{"formula": "Tl2YAuCl6", "sg": "Fm-3m", "xc": "PBE", "calculated electronic band gap [eV]": 2.06}
{"formula": "Mg2SSe", "sg": "P3m1", "case": "at 4 GPa", "xc": "mBJ", "calculated electronic band gap [eV]": 4.50}
{"formula": "ScNaF4", "sg": "R-3m", "case": "+2.4% uniaxial strain along [0001], other dimensions held", "xc": "PBE", "calculated electronic band gap [eV]": 6.07}
{"formula": "LiInPCl", "sg": "R3m", "case": "at p = 4 GPa", "xc": "LDA", "calculated electronic band gap [eV]": 0.43}
{"formula": "ordered Sn0.0625Si0.25Ge0.6875", "sg": "Pm", "case": "biaxially strained by +2% in the (010) plane, cell otherwise fixed", "xc": "PBEsol", "calculated electronic band gap [eV]": 0.00}
{"formula": "Li3Ni3AgO8", "sg": "R-3m", "case": "at 15 GPa", "xc": "PBEsol", "calculated electronic band gap [eV]": 0.00}
{"formula": "GeSn2ZnO4", "sg": "Imm2", "case": "at 3 GPa", "xc": "HSE06@PBE", "calculated electronic band gap [eV]": 1.57}
{"formula": "ordered Ge0.25Si0.75O2", "sg": "Immm", "xc": "PBE", "calculated electronic band gap [eV]": 3.87}
{"formula": "CrZn2Te3", "sg": "Imm2", "case": "at 3 GPa", "xc": "PBEsol", "calculated electronic band gap [eV]": 0.00}
{"formula": "HfZrNb2O8", "sg": "P-4m2", "xc": "PBEsol", "calculated electronic band gap [eV]": 0.00}
{"formula": "PbHfO2S", "sg": "P4/mmm", "case": "at p = 9 GPa", "xc": "HSE06", "calculated electronic band gap [eV]": 1.77}
{"formula": "ScAgO3", "sg": "Pm-3m", "case": "on the lattice of LaAgO3", "xc": "WC", "calculated electronic band gap [eV]": 0.00}
{"formula": "KScZr2O6", "sg": "P4/mmm", "xc": "HSE06", "calculated electronic band gap [eV]": 3.07}
{"formula": "GeSb2Se2Te2", "sg": "Imm2", "case": "at p = 1 GPa", "xc": "PW91", "calculated electronic band gap [eV]": 0.00}
{"formula": "orthorhombic barium titanium oxide", "xc": "LDA", "calculated electronic band gap [eV]": 2.11, "measured": "BaTiO3 (P4mm): band gap = 3.2 eV"}
{"formula": "ordered Mg0.5Cd0.5Te", "sg": "P-4m2", "case": "+1.2% uniaxial strain parallel to [001]", "xc": "PBE+D3(BJ)", "calculated electronic band gap [eV]": 1.58}